crystal  symmetry  system  theory  remark  result  observed
TiZrHfN3  P3m1, #156  (0001) biaxial strain, ε = +0.8%  r2SCAN meta-GGA  -  strain perpendicular to the (0001) plane -0.589 %  -
TiS2  Fm-3m  -  DFT (PBEsol)  doubtful  average DOS within approximately ±0.2 eV of the Fermi level 0.946 states/eV per atom  -
Sn2ZrSr3O9  Cmmm, #65  (010) biaxial strain, ε = +2%  DFT (PBEsol)  -  average volume per atom 14.0 Å3/atom  -
RuTiBa2O6  Pmm2, #25  -  DFT (PBEsol)  -  average DOS within approximately ±0.2 eV of the Fermi level 0.393 states/eV per atom; spin polarization around the Fermi energy 9.34 %; max. atomic spin moment ms 0.195 μ_B  -
PdPtFe2  Cmmm, #65  under 4 GPa  r2SCAN meta-GGA  -  average DOS within approximately ±0.2 eV of the Fermi level 0.571 states/eV per atom; average electron speed at the Fermi level 4.902 10⁵ m/s; spin polarization around the Fermi energy -50.39 %; max. atomic spin moment ms 3.151 μ_B  -
Cd5S2Se2Te  I4mm, #107  -  DFT (PBEsol)  -  average volume per atom 22.5 Å3/atom  -
Heusler TaRu2Al  Fm-3m  at 5 GPa  DFT (PBE)  -  average volume per atom 14.5 Å3/atom  -
Cd3Se2Te  P3m1, #156  -  DFT-LDA  doubtful: it includes the strain energy of another functional's geometry  formation energy per atom -0.45 eV atom⁻¹  -
In4PAs2Sb  P3m1, #156  P3m1 chemical order, 10% hetero-pairs  AM05  -  calculated Eg 0.00 eV  -
CuInSe2  P-4m2  -  r2SCAN meta-GGA  -  formation energy per atom -0.56 eV atom⁻¹  CuInSe2 (I-42d): formation enthalpy -200 kJ/mol, or -0.52 eV/atom
Ta2Ni2O7  Ima2, #46  -  r2SCAN meta-GGA  -  max. atomic spin moment ms 1.670 μ_B  -
cadmium(II) selenide  P3_121, #152  using the HgSe cell parameters  DFT (PBEsol)  -  average distance from each atom to its closest neighbor 2.649 Å; average distance from the Cd site to its 2 nearest neighbors 2.649 Å  -
zirconium disulphide  -  2D slab, under an in-plane biaxial strain of +2%  DFT (PBE)  without LO-TO splitting  highest-frequency Γ mode without LO–TO splitting 319 cm^-1  -
Cs2CdPbBr6  Fm-3m  -  PET-MAD-S 1.6 (machine-learned potential)  without LO-TO splitting  highest-frequency Γ mode without LO–TO splitting 176 cm^-1  -
zirconium monosilicide  Cmmm, #65  -  DFT (PBEsol)  -  average volume per atom 17.5 Å3/atom  ZrSi (Cmcm): volume 17.49 Å³/atom (diffraction)
Ga3In3S2Se4  Cm, #8  -1% uniaxial deformation along [100]  r2SCAN+D3(BJ)  -  calculated minimum vertical band gap 1.103 eV  -
InSc2YN4  Pmm2, #25  (001) biaxial strain, ε = +1.6%  DFT (PBE)  -  E_strained − E_unstrained 7.171 meV atom⁻¹; mean biaxial stress (tension positive) 5.915 GPa  -
cadmium monosulfide  P-6m2, #187  -  PBE+D3  -  calculated Eg 0.00 eV  CdS (hexagonal, P63mc): band gap 2.42 eV
SnIn3  C2/m, #12  -  DFT (PBEsol)  -  calculated Eg 0.00 eV  SnIn3 (I4/mmm): band gap 0 eV (a metal, no gap)
TiNi4As2  P42/mnm  +1.5% uniaxial strain along [110]  DFT (PBEsol)  -  calculated Eg 0.00 eV  -
GaCu2Ag3Ni2  Pmmm, #47  under 6 GPa  DFT (PBEsol)  -  D(EF) 0.277 states/eV per atom  -
ZB indium monophosphide  -  -  DFT-LDA  -  average volume per atom 24.7 Å3/atom  volume 25.27 Å³/atom (diffraction)
Ru2CaSrO6  Amm2, #38  -  TPSS  -  average DOS within approximately ±0.2 eV of the Fermi level 0.601 states/eV per atom  -
TiSiC2  P3m1, #156  -  DFT (PBEsol)  -  unit cell dimension a 3.204 Å; lattice parameter c 20.80 Å; mass density 3.591 g cm⁻³; average distance from each atom to its closest neighbor 1.920 Å; shortest Ti nearest-neighbour distance 1.969 Å; longest Ti bond length in the first coordination shell 2.091 Å  -
cubic perovskite lanthanum titanium trioxide  -  (001) biaxial strain, ε = +2.4%  WC  -  average DOS within approximately ±0.2 eV of the Fermi level 0.409 states/eV per atom; mean biaxial stress (tension positive) 8.351 GPa  -
SbScSe2Te  R3m, #160  -  PBE+D3(BJ)  -  CBM effective mass 0.55 mₑ  -
Mg3B2O6  Pnnm, #58  -  DFT (PBEsol)  -  directional harmonic mean hole mass ⟨1/mh*⟩⁻¹ 3.304 mₑ  -
NbTi3Si8  Amm2, #38  -  DFT (PBE)  doubtful: it includes the strain energy of another functional's geometry  formation energy per atom -0.52 eV atom⁻¹  -
2H-PbI2  P-3m1  +3% biaxial strain in the (0001) plane  rev-vdW-DF2  -  calculated Eg 2.03 eV  unstrained PbI2 (P-3m1): band gap 2.5 eV
Mo2SSe3  -  2D slab  HSE06@PBE  doubtful  valence band maximum below the vacuum level 5.36 eV  -
Sc2Se2Te  -  2D slab, under an in-plane biaxial strain of +3.6%  r2SCAN meta-GGA  without LO-TO splitting  highest-frequency Γ mode without LO–TO splitting 249 cm^-1  -
YTaSe2Te2  P-6m2  -  PET-MAD-S 1.6 (machine-learned potential)  doubtful: it includes the strain energy of another functional's geometry  formation energy per atom -0.90 eV atom⁻¹  -